Calculated properties

r2SCAN gives MgZnSi2As4 (space group I-4) a ΔH_f of -0.34 eV atom⁻¹.
LDA predicts that TaNbAu8 (space group Cmmm) has a ΔH_f of -0.10 eV atom⁻¹.
HSE06 gives TiSiC2 (space group Pmn21) (remark: doubtful: it includes the strain energy of another functional's geometry) a ΔH_f of -0.19 eV atom⁻¹.
r2SCAN gives YTlSe2 (space group P63/mmc) a ΔH_f of -1.62 eV atom⁻¹.
PET-OMAD-S (machine-learned potential) predicts that B5N3AsP (space group Amm2) has a ΔH_f of -0.46 eV atom⁻¹.
optB88-vdW gives Ni3Sn-type LaAl3 (space group P63/mmc) a ΔH_f of -0.50 eV atom⁻¹. Measurements on LaAl3 (P63/mmc) find a formation enthalpy of -176 kJ/mol (powder, direct calorimetry).
PBEsol gives CaSiAs2 (space group I-42d) a ΔH_f of -0.56 eV atom⁻¹.
HSE06+D3(BJ) gives SnReS3Se (space group P3m1) a ΔH_f of -0.26 eV atom⁻¹.